{"compound": "CsRbZrF6", "space_group": "P-3m1", "system": "-1.5% uniaxial strain along [1-100]", "method": "DFT (r2SCAN)", "unit cell dimension a [Å]": 6.214, "c [Å]": 9.773, "density [g/cm³]": 4.261, "mean nearest-neighbour distance [Å]": 2.231, "shortest bond length from Cs to its first coordination sphere [Å]": 2.990, "longest Cs–X distance (X = first-shell neighbor) [Å]": 3.237}
{"compound": "ferroelectric TaLiO3", "space_group": "R3c", "system": "under biaxial strain of +1% in the (0001) plane", "method": "DFT-PBE", "unit cell dimension a [Å]": 5.245, "c [Å]": 13.85, "density [g/cm³]": 7.124, "mean nearest-neighbour distance [Å]": 1.965, "shortest bond length from Li to its first coordination sphere [Å]": 2.096, "longest Li–X distance (X = first-shell neighbor) [Å]": 2.325, "experiment": "TaLiO3 (R3c): a = 5.155, c = 13.784 Å (undoped, melt Li/Ta 0.951, powder X-ray diffraction); unstrained TaLiO3 (3m, R3c): density = 7.45 g/cm³ (single crystal)"}
{"compound": "AlCu", "space_group": "P21/m", "system": "-1% biaxial strain in the (010) plane", "method": "DFT-PBEsol", "unit cell dimension a [Å]": 6.138, "cell parameter along the b axis [Å]": 2.723, "c [Å]": 6.694, "density [g/cm³]": 5.643, "mean nearest-neighbour distance [Å]": 2.490, "shortest bond length from Al to its first coordination sphere [Å]": 2.485, "experiment": "unstrained AlCu (body-centered orthorhombic): density = 5.13 g/cm³"}
{"compound": "Co6MoNb", "space_group": "P-6m2", "method": "DFT-PBE", "unit cell dimension a [Å]": 5.139, "c [Å]": 4.123, "density [g/cm³]": 9.555, "mean nearest-neighbour distance [Å]": 2.496}
{"compound": "CaZrNi4Ge4", "space_group": "C2/m", "system": "+1% biaxial strain in the (100) plane", "method": "DFT-PBEsol", "unit cell dimension a [Å]": 10.49, "cell parameter along the b axis [Å]": 3.968, "c [Å]": 7.946, "density [g/cm³]": 7.113, "mean nearest-neighbour distance [Å]": 2.447, "shortest bond length from Ge to its first coordination sphere [Å]": 2.283}
{"compound": "MoW3Si8", "space_group": "P2/m", "system": "under biaxial strain of -2.4% in the (010) plane", "method": "DFT-PBEsol", "unit cell dimension a [Å]": 4.407, "cell parameter along the b axis [Å]": 4.564, "c [Å]": 7.645, "density [g/cm³]": 9.417, "mean nearest-neighbour distance [Å]": 2.535, "shortest bond length from W to its first coordination sphere [Å]": 2.541}
{"compound": "MoWS3Se", "space_group": "P3m1", "system": "under biaxial strain of -0.75% in the (0001) plane", "method": "PBE+D3(BJ)", "unit cell dimension a [Å]": 3.157, "c [Å]": 12.28, "density [g/cm³]": 7.128, "mean nearest-neighbour distance [Å]": 2.421, "shortest bond length from S to its first coordination sphere [Å]": 2.401, "longest S–X distance (X = first-shell neighbor) [Å]": 2.402}
{"compound": "chalcopyrite-type SnZnP2", "system": "under uniaxial strain of -1.5% in the [001] direction", "method": "DFT-PBEsol", "unit cell dimension a [Å]": 5.652, "c [Å]": 11.11, "density [g/cm³]": 4.603, "mean nearest-neighbour distance [Å]": 2.397, "shortest bond length from Sn to its first coordination sphere [Å]": 2.514, "longest Sn–X distance (X = first-shell neighbor) [Å]": 2.514, "experiment": "unstrained SnZnP2 (I-42d): a = 5.65, c = 11.3 Å; unstrained SnZnP2 (chalcopyrite, I-42d): density = 4.527 g/cm³ (X-ray)"}
{"compound": "Cu2SnS3", "space_group": "Cc", "system": "-2.4% uniaxial strain along [010]", "method": "DFT-PBEsol", "unit cell dimension a [Å]": 6.662, "cell parameter along the b axis [Å]": 11.15, "c [Å]": 6.691, "density [g/cm³]": 4.880, "mean nearest-neighbour distance [Å]": 2.289, "shortest bond length from Sn to its first coordination sphere [Å]": 2.406, "experiment": "Cu2SnS3 (Cc): a = 6.65, b = 11.53, c = 6.66 Å (powder, on the paper's own axes); unstrained Cu2SnS3 (monoclinic, Cc): density = 4.708 g/cm³ (X-ray density)"}
{"compound": "Sr2HfTiO6", "space_group": "Pmm2", "method": "DFT-PBEsol", "unit cell dimension a [Å]": 4.013, "cell parameter along the b axis [Å]": 7.932, "c [Å]": 4.073, "density [g/cm³]": 6.373, "mean nearest-neighbour distance [Å]": 2.081}
{"compound": "Mn3Na2AsO8", "space_group": "R-3m", "method": "PBE+U", "unit cell dimension a [Å]": 6.178, "c [Å]": 15.11}
{"compound": "LaCuK2Cl6", "space_group": "Fm-3m", "system": "under 2 GPa pressure", "method": "DFT-PBEsol", "unit cell dimension a [Å]": 10.20, "density [g/cm³]": 3.091, "mean nearest-neighbour distance [Å]": 2.676, "shortest bond length from Cu to its first coordination sphere [Å]": 2.407, "longest Cu–X distance (X = first-shell neighbor) [Å]": 2.407, "relative volume change [%]": -5.164}